DFT results

1. Mg2Ni3O8 in No. 12: r²SCAN+U rigidity modulus 63 GPa, E 168 GPa
2. WMoO2(OH)2 in No. 2: r²SCAN+U rigidity modulus 35 GPa, E 94 GPa
3. Ga2TaNb3O12 in No. 65: r2SCAN meta-GGA rigidity modulus 113 GPa, E 293 GPa
4. La2IrSi in Amm2: r2SCAN meta-GGA rigidity modulus 18 GPa, E 49 GPa
5. Y3As2Se in Immm: r²SCAN+rVV10 rigidity modulus 58 GPa, E 141 GPa
6. Li2CuVSe2S2 in P2: r2SCAN meta-GGA rigidity modulus 9 GPa, E 22 GPa
7. ScHfSiAs in No. 160: r2SCAN meta-GGA rigidity modulus 58 GPa, E 147 GPa
8. Ni3Zr4S8 in No. 156: r2SCAN meta-GGA rigidity modulus 52 GPa, E 131 GPa
9. Ni2Ga3 in P-3m1: r2SCAN meta-GGA rigidity modulus 77 GPa, E 196 GPa
10. RbCuTeS3 in No. 198: r²SCAN+rVV10 rigidity modulus 6 GPa, E 16 GPa
11. K2Ba3Ta2W2O15 in No. 164: r2SCAN meta-GGA rigidity modulus 70 GPa, E 179 GPa
12. LaB6 in Pm-3m: r2SCAN meta-GGA rigidity modulus 141 GPa, E 335 GPa [measured: Young's modulus = 478 GPa (CaB6 type)]
13. ordered Ba0.5Sr0.5O in No. 166: r2SCAN meta-GGA rigidity modulus 46 GPa, E 117 GPa
14. ZnBe3Te4 in No. 217: r2SCAN meta-GGA rigidity modulus 37 GPa, E 91 GPa
15. Be3TeSe2 in No. 44: r²SCAN+rVV10 rigidity modulus 52 GPa, E 125 GPa
16. CrTaO4 in No. 113: r²SCAN+U rigidity modulus 116 GPa, E 298 GPa [measured: CrTaO4 (alloy, P42/mnm): shear modulus = 107 GPa, Young's modulus = 268 GPa]
17. BaCr2VO6 in No. 36: r²SCAN+U rigidity modulus 48 GPa, E 125 GPa
18. NbO-type WN: r2SCAN meta-GGA rigidity modulus 246 GPa, E 604 GPa [measured: WN (phase not stated): Young's modulus = 390 GPa (single crystal)]
19. Rb2SnTe4 in P21/c: r²SCAN+rVV10 rigidity modulus 3 GPa, E 10 GPa
20. Cu2Ta4O11 in C2/c: r²SCAN+U rigidity modulus 48 GPa, E 134 GPa
21. pyrite-type CdS2: r²SCAN+rVV10 rigidity modulus 28 GPa, E 73 GPa
22. Co2Pd3 in No. 166: r2SCAN meta-GGA rigidity modulus 68 GPa, E 182 GPa
23. Ca2SnO4 in Pmc21: r2SCAN meta-GGA rigidity modulus 63 GPa, E 163 GPa
24. Ag2PS3 in No. 14: r2SCAN meta-GGA rigidity modulus 12 GPa, E 32 GPa
25. SiTe2 in No. 43: r2SCAN meta-GGA rigidity modulus 9 GPa, E 22 GPa
26. Mn2CoSn in Imm2: r2SCAN meta-GGA rigidity modulus 42 GPa, E 111 GPa
27. CaSc7O4 in R3m: r2SCAN meta-GGA rigidity modulus 40 GPa, E 107 GPa
28. Y7Cu2P3S5 in No. 156: r2SCAN meta-GGA rigidity modulus 51 GPa, E 129 GPa
29. WSe2 in No. 186: r²SCAN+rVV10 rigidity modulus 37 GPa, E 89 GPa [measured: WSe2 (P63/mmc): Young's modulus = 258.6 GPa (monolayer)]
30. Mn2NTe in No. 63: r2SCAN meta-GGA rigidity modulus 19 GPa, E 48 GPa
31. antifluorite Mg2Sn in Fm-3m: r²SCAN+rVV10 rigidity modulus 37 GPa, E 88 GPa [measured: shear modulus = 34.2 GPa (single crystal, isotropic average of measured single-crystal elastic constants)]
32. CdGa2SiP4 in No. 121: r2SCAN meta-GGA rigidity modulus 50 GPa, E 126 GPa